First-principles data

formula, space group, case, functional, remark, result, experiment
BaCaGaF7, P21/c, -, r²SCAN, -, ε∞ (r2SCAN) 2.28, -
cubic perovskite CsCaF3, Pm-3m, -, r²SCAN, -, rigidity modulus 31 GPa; modulus of elasticity 78 GPa, shear modulus = 30.6 GPa (Voigt average of measured elastic constants)
monoclinic ZrY5N6, "C2/m, no. 12", neutral point defect V_{N}, r2SCAN with the RPA's correction, -, vacancy formation energy for the most electronegative species with RPA correction 4.17 eV, -
orthorhombic ZnHg2O3, "Cmc2_1, no. 36", neutral point defect V_{Zn}, r²SCAN, -, change in net magnetic moment per vacancy 0.00 μ_B, -
orthorhombic AlHf24Ge15, "Imm2, no. 44", -, r²SCAN, -, bulk modulus K 140 GPa, -
CsTbCdTe3, Cmcm, -, r2SCAN+rVV10, -, ΔHf -1.31 eV per atom, -
trigonal AlGa6La2B, "P-3m1, no. 164", -, r²SCAN, -, average volume per atom 19.5 Å^3/atom, -
orthorhombic AgErSe2, "P2_12_12_1, no. 19", -, HSE06, 4f levels left out, calculated Eg 1.96 eV, -
tetragonal CdMgSe2, "I-42d, no. 122", neutral point defect V_{Mg}, r2SCAN+rVV10, -, change in net magnetic moment per vacancy 0.00 μ_B, -
rhombohedral Sr4Ba3O7, "R-3m, no. 166", -, "r2SCAN, harmonic", -, "lowest optical phonon frequency ω_opt(Γ) in r2SCAN (< 0 if imaginary) 40 cm-1; highest Γ-point phonon frequency without LO-TO splitting (r2SCAN) 440 cm-1; ω_min at cell-doubling q-points (r2SCAN, negative if imaginary) 22 cm-1; frequency of the most unstable phonon mode from r2SCAN (negative, or 0 if all modes are stable) 0 cm-1; highest lattice vibrational frequency from the r2SCAN meta-GGA 443 cm-1; average phonon frequency ⟨ω⟩ calculated with r2SCAN 194 cm-1", -
orthorhombic ZnErKO3, "Cmcm, no. 63", -, r²SCAN, -, ΔHf -2.49 eV per atom, -
tetragonal Pd2ThGe2, "I4/mmm, no. 139", -, r²SCAN, -, ΔHf -0.84 eV per atom, -